Simulation summary

## Fr2Au6Se3S in #8
PBEsol results
volume per atom: 30.1 Å³/atom

## Ga5N2P3 in Imm2
SOGGA results
volume per atom: 16.0 Å³/atom

## CaAgO2 (calcium silver oxide) in #12
AM05 results
volume per atom: 13.3 Å³/atom

## SiC in Imm2, at 4 GPa
GFN1-xTB (tight binding) results
volume per atom: 11.9 Å³/atom
experiment: SiC (R3m) at ambient pressure: volume = 10.33 Å³/atom (diffraction)